DFT results

Formula  Symmetry  Case  Method  Remark  Result  experiment
rhombohedral C3GeSi10  R3m, no. 160  -  r2SCAN+rVV10  doubtful: it includes the strain energy of another functional's geometry  formation energy 0.61 eV per atom  -
β-GaS  P63/mmc  at 1 GPa  DD-PBE0  -  computed smallest direct gap 2.740 eV  GaS (P63/mmc) at ambient pressure: smallest direct gap 2.92 eV (modulated reflectance at room temperature)
cubic Co3Si  Pm-3m, no. 221  -  MACE-MPA-0 (machine-learned potential)  -  formation energy -0.26 eV per atom  -
TaRuSi  Pnma  -  PET-OMat-S (machine-learned potential)  -  lowest optical phonon at the zone centre (negative if imaginary) 84.75 cm⁻¹  -
monoclinic LaPbRuSi  P21/m, no. 11  -1% uniaxial strain along [010]  r2SCAN+SOC  -  density of states within about 0.2 eV of the Fermi level 0.401 states/eV per atom  -
rhombohedral Ag4LaSr3  R-3m, no. 166  -  PET-OMAD-S (machine-learned potential)  -  shear modulus (Hill average) 16.66 GPa; Young's modulus (Hill average) 43.32 GPa; elastic constant C11 60.20 GPa; elastic constant C12 25.78 GPa; elastic constant C13 23.49 GPa; elastic constant C33 59.28 GPa  -
tetragonal Pd2Si2Sr  P4/nmm, no. 129  +2.25% shear strain between [001] and [110]  DFT (PBEsol)  -  density of states within about 0.2 eV of the Fermi level 0.456 states/eV per atom; energy relative to the unstrained cell 1.631 meV/atom; shear stress 1.293 GPa  -
trigonal Hg3S4Te2Zn3  P3m1, no. 156  -  PBEsol+D3(BJ)  doubtful: it includes the strain energy of another functional's geometry  formation energy -0.29 eV per atom  -
cubic AsBaO3  Fm-3m, no. 225  -  SCAN+rVV10  -  electron effective mass 0.24 electron masses  -
PbNbO3  Pm-3m  -  hybrid DFT (HSE06)  doubtful: it includes the strain energy of another functional's geometry  formation energy -2.02 eV per atom  -
rhombohedral OTl2  R-3m, no. 166  -0.75% uniaxial strain along [11-20]  DFT (LDA)  -  computed band gap 0.23 eV  -
ThSi2-type BaGe2  -  -  rMS-RPBEl  -  computed band gap 0.00 eV  BaGe2 (orthorhombic, Pnma): band gap 1.0 eV
triclinic LaO4Pt  P-1, no. 2  -  DFT (PBEsol)  -  density 7.822 g/cm³; mean distance to the nearest neighbour 1.847 Å; lattice constant a 3.986 Å; lattice constant b 4.100 Å; lattice constant c 5.923 Å; mean distance from the Pt site to its 4 nearest neighbours 1.941 Å  -
C5H5FIN  P21/m  at 4.5 GPa  HSE06+D3  -  electron effective mass 1.08 electron masses  -
orthorhombic Co2NbZr2  Immm, no. 71  -  PET-OMat-S (machine-learned potential)  -  volume 17.1 Å³ per atom  -
tetragonal MoNb2Ru  P4/mmm, no. 123  on the lattice of Nb2MoCo  DFT (r2SCAN)  doubtful  mean Fermi velocity 3.878 10⁵ m/s  -